Simulation summary

Formula & Space group & Case & Functional & Remark & Result & measured \\
\hline
α-cristobalite GeO$_2$ & - & - & GW (G0W0 from r2SCAN) & - & calculated smallest direct gap 6.697 eV & GeO2 (rutile, P42/mnm): band gap = 4.68 eV (10 K, optical absorption) \\
Sn$_3$TiSe$_8$ & - & sheet, ε$_{yy}$ = +1.5%, other strain components zero, y in-plane and ⊥ shortest lattice vector & HSE06 hybrid DFT & - & calculated smallest direct gap 1.227 eV; elastic strain energy 1.804 meV per atom; 2D uniaxial stress σ (positive in tension) 0.930 N/m & - \\
C$_6$H$_6$Cl$_2$N$_2$O & P$\bar{1}$, No. 2 & - & DD-RSH-CAM & - & calculated smallest direct gap 6.040 eV & - \\
CsSe3 & P-1 & +2.4% uniaxial strain along [001] & HSE06 hybrid DFT & - & calculated smallest direct gap 1.833 eV & - \\
SOCl$_2$ & P2$_1$/m, No. 11 & - & HSE06+D3(BJ) & - & calculated smallest direct gap 4.876 eV & - \\
beta-GaAgO$_2$ & - & sheared by +5.4% between the [001] and [010] axes & WC & - & calculated smallest direct gap 0.308 eV & unstrained GaAgO2 (Pna21): band gap = 2.19 eV (powder) \\
ordered In$_{0.8}$Al$_{0.2}$P$_{0.6}$Sb$_{0.4}$ & Imm2, No. 44 & under an applied pressure of 8 GPa & HSE06 hybrid DFT & - & calculated smallest direct gap 1.126 eV & - \\
monoclinic AgCNS & - & - & evGW0@r2SCAN & - & calculated smallest direct gap 4.218 eV & - \\
CSe & Pnma, No. 62 & - & r2SCAN+D3(BJ) & - & calculated smallest direct gap 2.716 eV & - \\
ordered Mg$_{0.25}$Hg$_{0.25}$Zn$_{0.5}$Te$_{0.25}$Se$_{0.75}$ & Cm, No. 8 & under biaxial strain of +3% in the (001) plane & GLLB-SC & - & calculated smallest direct gap 1.674 eV & - \\
SbGaO$_2$S & P4mm, No. 99 & - & HSE06 hybrid DFT & - & calculated smallest direct gap 3.480 eV; reciprocal of the direction-averaged inverse hole effective mass 0.592 m0 & - \\
ordered Cs$_{0.5}$Rb$_{0.5}$KPtTe$_2$ & C2, No. 5 & under biaxial strain of -1% in the (010) plane & HSE06 hybrid DFT & - & calculated smallest direct gap 2.164 eV; elastic strain energy 1.495 meV per atom; average of the two in-plane principal stresses (tension taken as positive) -0.686 GPa & - \\
AlHf2NbO8 & I-4m2 & -2.4% biaxial strain in the (001) plane & HLE17 & - & calculated smallest direct gap 2.402 eV & - \\
C14H16Cl2N2O6 & P-1 & at 1 GPa & evGW@r2SCAN & - & calculated smallest direct gap 4.639 eV & - \\
monoclinic TaInO$_4$ & - & +1% biaxial strain in (001), no Poisson relaxation & HSE06 hybrid DFT & - & calculated smallest direct gap 5.391 eV; elastic strain energy 2.734 meV per atom; average of the two in-plane principal stresses (tension taken as positive) 4.071 GPa & - \\
HfAc$_2$N$_2$Se$_2$ & I4/mmm, No. 139 & at the lattice parameters of Ac$_2$HfN$_2$S$_2$ & HSE06 hybrid DFT & - & calculated smallest direct gap 1.937 eV; median of the optical transition energies 6.761 eV & - \\
Cu$_3$PSe$_4$ & Pmn2$_1$, No. 31 & +3% [100] uniaxial strain, lateral dimensions fixed & evGW0@r2SCAN & doubtful: the result may owe much to the strain of another method's geometry & calculated smallest direct gap 0.565 eV & unstrained Cu3PSe4 (Pmn21): band gap = 1.35 eV (optical band gap) \\
CHP$_5$O$_3$ & Cc, No. 9 & - & PBE0 & - & calculated smallest direct gap 2.463 eV & - \\
In$_2$AgF$_7$ & R$\bar{3}$m, No. 166 & -2.25% axial strain in the [0001] direction & Hartree-Fock & - & calculated smallest direct gap 12.14 eV & - \\
Sn$_4$SiCGe$_4$ & P1, No. 1 & under an applied pressure of 1 GPa & HSE06 hybrid DFT & - & calculated smallest direct gap 0.540 eV & - \\
C$_6$H$_4$Br$_2$O$_2$Se & Pc, No. 7 & under an applied pressure of 1 GPa & HSE06+D3(BJ) & - & calculated smallest direct gap 4.061 eV & - \\
PbMg$_5$SSe$_5$ & R3, No. 146 & - & RS-DDH & - & calculated smallest direct gap 3.155 eV & - \\
orthorhombic BaSi2 & Pnma & at 4 GPa & sX-LDA & - & calculated smallest direct gap 0.950 eV & BaSi2 (Pnma): smallest direct gap = 1.39 eV (film, 500 nm, 295 K, direct absorption edge from photocurrent spectrum) \\
O & C2/m, No. 12 & under an applied pressure of 3 GPa & r2SCAN meta-GGA & - & calculated smallest direct gap 1.126 eV & - \\
In$_7$Te$_{10}$ & R32, No. 155 & under an applied pressure of 6 GPa & CAM-B3LYP & - & calculated smallest direct gap 4.257 eV & - \\
C20H8S2 & P21/c & at 2 GPa & optB88-vdW & - & calculated smallest direct gap 1.899 eV & - \\
Hg$_2$PdK$_2$Cl$_8$ & C2/m, No. 12 & +3% biaxial strain in (100), no Poisson relaxation & sX-LDA & - & calculated smallest direct gap 3.451 eV & - \\
ordered CdS$_{0.8}$Se$_{0.2}$ & I4/m, No. 87 & -1% axial strain in the [001] direction & mBJ & - & calculated smallest direct gap 1.770 eV & - \\
La$_3$AsS$_3$ & P2$_1$/m, No. 11 & -1.6% axial strain in the [001] direction & SCAN0 & - & calculated smallest direct gap 1.659 eV & - \\
C6H12N2S4 & P-1 & at 1 GPa & HSE06+D3(BJ) & - & calculated smallest direct gap 1.296 eV; reciprocal of the direction-averaged inverse hole effective mass 1.925 m0 & - \\
W$_2$SnHfO$_{10}$ & Cm, No. 8 & - & evGW@r2SCAN & - & calculated smallest direct gap 2.283 eV & - \\
BaSb$_3$ & P2$_1$/c, No. 14 & - & GW (G0W0 from r2SCAN) & - & calculated smallest direct gap 1.150 eV & - \\